First-principles data

Crystal; Space group; Case; measured; Functional; Result
Mg3Ni5Ga2H3; Amm2; -; -; DFT (r2SCAN); E_f -0.2 eV per atom
LiBe6H13; C2/c; -; -; DFT (r2SCAN); "D_calc 0.76 g/cm^3; ΔE vs. competing phases 14 meV/atom"
Li2ZrSiO5; P-1; -; -; hybrid DFT (HSE06); theoretical electronic band gap 6.2 eV
Ba2Rh3CuP4; C222; -; -; DFT (r2SCAN); net spin moment 0.0 Bohr magnetons per atom
CoNi5; C2/m; -; -; DFT (r2SCAN); net spin moment 0.9 Bohr magnetons per atom
RbTiF3; Pm-3m; -; -; DFT (r2SCAN); atomic volume 15 Å³/atom
TlLuO2; R-3m; -; -; r2SCAN+rVV10; E_f -2.6 eV per atom
Cu4Mn5F18; C2; -; -; DFT (r2SCAN); "largest local moment 4.10 μB; μ0M 0.75 T; FM stabilisation energy against the most favourable competing order -13 meV per magnetic atom"
ZnGaAl6; Fm-3m; -; -; DFT (r2SCAN); net spin moment 0.0 Bohr magnetons per atom
Mo5Si2P; I4/mcm; no spin; -; DFT-PBE; theoretical electronic band gap 0.0 eV
zinc-blende ZnTe; -; -; band gap 2.3 eV (bulk); DD-RSH-CAM with spin-orbit coupling; theoretical electronic band gap 2.5 eV
LaNi9Si4; I4/mcm; -; -; DFT (r2SCAN); "D_calc 7.50 g/cm^3; ΔE vs. competing phases 2 meV/atom; atomization energy per atom 5.18 eV per atom; N(EF) 0.67 per eV per atom"
OsVF6; P-1; -; -; r2SCAN+U; atomic volume 13 Å³/atom
BiHg3Br3; P31m; -; -; r2SCAN+D4; atomic volume 32 Å³/atom
TlI-type thallium(I) bromide; -; -; TlBr (Pm-3m): volume 31.52 Å³/atom (diffraction); vdW-DF-cx; atomic volume 32 Å³/atom
Ca2PCl; R-3m; -; -; G0W0@r2SCAN, before the exciton; theoretical QP gap Eg (G₀W₀, no e–h interaction) 2.96 eV